Compound & Space group & Case & Functional & Remark & Result & observed \\
\hline
BeS$_{2}$Zn & P$\bar{4}$m2, No. 115 & uniaxially strained by -2.4% along [100] & DFT (PBEsol) & - & hole effective mass (harmonic mean over directions) 0.434 m₀; strain energy E$_{s}$ 3.959 meV/atom; uniaxial stress σ (positive in tension) -3.115 GPa & - \\
AlCaHSi & P3m1, No. 156 & biaxial ε$_{∥}$ = -2%, (0001) plane & PBEsol+D3 & doubtful: the gap is so narrow that the bands may be inverted & hole effective mass (harmonic mean over directions) 0.267 m₀ & - \\
As$_{3}$BiMg$_{6}$ & Cm, No. 8 & - & DFT (PBEsol) & - & hole effective mass (harmonic mean over directions) 0.277 m₀; VRH shear modulus G 19.94 GPa; Hill-averaged Young's modulus 52.61 GPa; maximum phonon frequency at Γ (simulation cell) 327.6 1/cm; excess enthalpy over a mechanical mixture of P$\bar{3}$m1 Mg$_{3}$Bi$_{2}$ and P$\bar{3}$m1 Mg$_{3}$As$_{2}$ 25.29 meV/atom; Voigt-Reuss-Hill Poisson ratio ν$_{VRH}$ 0.320 & - \\
hexagonal zinc sulphide & - & - & PBE+D3 & - & hole effective mass (harmonic mean over directions) 0.436 m₀ & hole mass = 1.4 m_e (along c, top) \\
ordered Ga$_{0.5}$Al$_{0.5}$N & P3m1, No. 156 & constrained to the InAlN$_{2}$ lattice & DFT (PBE) & - & hole effective mass (harmonic mean over directions) 0.471 m₀ & - \\
strontium selenide & Fm$\bar{3}$m, No. 225 & constrained to the BaSe lattice & DFT (PBE) & - & hole effective mass (harmonic mean over directions) 0.472 m₀ & - \\
Li$_{2}$O$_{2}$Pd & Immm, No. 71 & uniaxially strained by -1.5% along [010] & DFT (PBEsol) & doubtful & hole effective mass (harmonic mean over directions) 2.280 m₀ & - \\
lithium fluoride & Fm$\bar{3}$m, No. 225 & at p = 3 GPa & WC & doubtful & hole effective mass (harmonic mean over directions) 2.295 m₀ & - \\
ordered In$_{0.5}$Ga$_{0.5}$N & R$\bar{3}$m, No. 166 & - & DFT-LDA & - & hole effective mass (harmonic mean over directions) 0.588 m₀ & - \\
w-aluminum nitride & - & uniaxially strained by +2% along [11$\bar{2}$0] & DFT (PBEsol) & - & hole effective mass (harmonic mean over directions) 0.645 m₀; strain energy E$_{s}$ 3.932 meV/atom; uniaxial stress σ (positive in tension) 6.004 GPa & - \\
GaB3P4 & P-43m & - & DFT (PBE) & - & hole effective mass (harmonic mean over directions) 0.249 m₀; VRH shear modulus G 106.5 GPa; Hill-averaged Young's modulus 251.6 GPa; maximum phonon frequency at Γ (simulation cell) 692.9 1/cm; excess enthalpy over a mechanical mixture of F$\bar{4}$3m BP and F$\bar{4}$3m GaP 237.4 meV/atom; Voigt-Reuss-Hill Poisson ratio ν$_{VRH}$ 0.181 & - \\
rubidium azide & P4/mmm, No. 123 & - & DFT (PBEsol) & - & hole effective mass (harmonic mean over directions) 2.097 m₀; VRH shear modulus G 5.57 GPa; Hill-averaged Young's modulus 15.32 GPa; c$_{11}$ 33.54 GPa; c$_{12}$ 6.94 GPa & - \\
LiAlGeO4 & I-4 & - & WC & doubtful & hole effective mass (harmonic mean over directions) 4.756 m₀ & - \\
boron nitride & F$\bar{4}$3m, No. 216 & at p = 6 GPa & DFT-LDA & - & hole effective mass (harmonic mean over directions) 0.523 m₀ & - \\
germanium carbide & R$\bar{3}$m, No. 166 & uniaxially strained by +2.4% along [0001] & RPBE & - & hole effective mass (harmonic mean over directions) 0.269 m₀; strain energy E$_{s}$ 7.893 meV/atom; uniaxial stress σ (positive in tension) 8.112 GPa & - \\
wurtzite zinc(II) oxide & - & at p = 4 GPa & DFT (PBE) & - & hole effective mass (harmonic mean over directions) 0.425 m₀ & ZnO (P63mc) at ambient pressure: hole mass = 0.59 m_e (overall value) \\